Simulation summary

Formula & Space group & System & Functional & Result & expt. \\
\hline
monoclinic Sr2SiSe4 & P21 & - & HSEsol & formation energy from the elements -1.57 eV atom⁻¹ & - \\
K2Sr8O9 & R-3m & - & r2SCAN+rVV10 & net magnetization 0.00 μ_B/atom & - \\
orthorhombic Li4CoO4 & Cmcm & compare: mixture & PBEsol against the same mixture & ΔE vs. competing-phase mixture (PBEsol) 115 meV/atom & - \\
monoclinic Ge3SeS5 & Cc & - & HSEsol & calculated E_gap 3.14 eV & - \\
rhombohedral La4Ti3O12 & R-3 & - & hybrid DFT (HSE06) & calculated E_gap 4.57 eV & band gap = 3.95 eV (powder, diffuse reflectance onset) \\
orthorhombic MnFeCo & Pnma & - & DFT (r2SCAN) & crystal density 7.58 g/cm³; cohesive energy 4.20 eV atom⁻¹; DOS(EF) 0.73 per eV per atom & - \\
monoclinic LiCrF5 & P21/c & - & r2SCAN+U & formation energy from the elements -2.82 eV atom⁻¹ & - \\
tetragonal CsAg2NbS4 & I-42m & - & r2SCAN+rVV10 & net magnetization 0.00 μ_B/atom & - \\
Lu3TlAs2S2 & R-3m & - & rev-vdW-DF2 & average volume per atom 23.9 Å3/atom & - \\
tetragonal Li2TbMg4 & I4/mmm & - & DFT (r2SCAN) & average volume per atom 23.2 Å3/atom & - \\
YRh3 & R-3m & - & DFT (PBE) & formation energy from the elements -0.56 eV atom⁻¹ & - \\
CrB-type NdGa & - & - & DFT (PBE) & shear modulus μ 24.2 GPa; Young's modulus E 63 GPa & - \\
hexagonal Pd2As & P-62m & no spin & r2SCAN+rVV10 & formation energy from the elements -0.37 eV atom⁻¹ & - \\
cubic WF3 (tungsten trifluoride) & Pm-3m & transition: Néel & r2SCAN+U fit to orders, Monte Carlo & T_N from exchange constants fitted to spin-configuration energies 309 K & - \\
tetragonal CeIrGe & I41md & - & DFT (r2SCAN) & average volume per atom 21.7 Å3/atom & CeIrGe (Pnma): volume = 19.52 Å³/atom (diffraction) \\
cubic Zr3Pd4Bi4 & P-43m & - & DFT (PBE) & average volume per atom 24.8 Å3/atom & - \\
monoclinic CaBe3O4 & C2 & - & DFT (r2SCAN) & net magnetization 0.00 μ_B/atom & - \\
KZnCrF6 & R-3m & - & r2SCAN+U & maximum on-site magnetic moment 2.38 Bohr magnetons; saturation magnetic polarisation Js 0.00 T; FM stabilisation energy against the most favourable competing order -18.7 meV per magnetic atom & - \\
tetragonal WTcO4Cl2 & I4/mmm & - & r2SCAN+rVV10 & maximum on-site magnetic moment 0.78 Bohr magnetons; saturation magnetic polarisation Js 0.13 T; absolute value of the spin polarization at EF 31 %; FM stabilisation energy against the most favourable competing order 32.3 meV per magnetic atom & - \\
monoclinic CsCr2F6 & C2 & - & PBE+U & calculated smallest valence-to-conduction band separation at the same k-point 1.82 eV & - \\
monoclinic K2LiRhCl6 & C2/m & - & hybrid DFT (HSE06) & calculated smallest valence-to-conduction band separation at the same k-point 3.35 eV & - \\
cubic FeMoO4 (iron(II) molybdate) & F-43m & - & DFT (r2SCAN) & formation energy from the elements -1.83 eV atom⁻¹ & FeMoO4 (phase not stated): formation enthalpy = -257 kcal/mol (298 K) \\
monoclinic NbI4 (niobium tetraiodide) & P21/c & - & r2SCAN+rVV10 & formation energy from the elements -0.55 eV atom⁻¹ & NbI4 (Cmc21): formation enthalpy = -260 kJ/mol \\
KAl2PS6 & I4cm & - & DFT (r2SCAN) & average volume per atom 27.5 Å3/atom & - \\